Simulation summary

- Zr5C2N3 (R-3m, #166), Hf(Zr) (next to 6 N), 6.67% Hf: GGA-PBEsol a 3.257 angstrom, c-axis lattice parameter 39.76 angstrom, avg. dopant–NN distance (6 neighbors) 2.245 angstrom, relative change in volume per atom -0.272 %
- Sr2VTaO6 (P4/mmm, #123): GGA-PBE a 5.665 angstrom, c-axis lattice parameter 3.985 angstrom, density 6.533 g/cm³, mean nearest-neighbour (NN) spacing 2.154 angstrom, mean nearest-neighbour (NN) distance of strontium for a coordination number of 12 2.828 angstrom
- Mg2Mo3O8 (P63mc): GGA-PBEsol (remark: doubtful: the cell's symmetry or starting geometry may have kept it from a lower structure) a 5.745 angstrom, c-axis lattice parameter 10.33 angstrom; vs measured: a = 5.763, c = 9.877 Å (293 K, diffraction)
- ZrOS (P213), N substituting for O, 12.5% N: GGA-PBEsol a 5.680 angstrom, avg. dopant–NN distance (3 neighbors) 2.079 angstrom, relative change in volume per atom 0.177 %
- β-Si3N4, C(N) (site 2 of 2), 12.5% C: GGA-PBE a 7.694 angstrom, c-axis lattice parameter 2.965 angstrom, avg. dopant–NN distance (3 neighbors) 1.808 angstrom, relative change in volume per atom 2.655 %
- SnGe7 (Amm2, #38), Tl(Sn), 1 in 4: r²SCAN a 4.080 angstrom, unit-cell edge length b 8.204 angstrom, c-axis lattice parameter 11.67 angstrom, avg. dopant–NN distance (4 neighbors) 2.602 angstrom, relative change in volume per atom 0.277 %
- HfTiSe2Te2 (P3m1, #156), Sb(Te) (next to 3 Ti), 1 in 8: PBE+D3(BJ) a 3.666 angstrom, c-axis lattice parameter 12.56 angstrom, avg. dopant–NN distance (3 neighbors) 2.840 angstrom, relative change in volume per atom -0.861 %
- Hf2SSe3 (P3m1): r2SCAN+D3(BJ) a 3.717 angstrom, c-axis lattice parameter 12.22 angstrom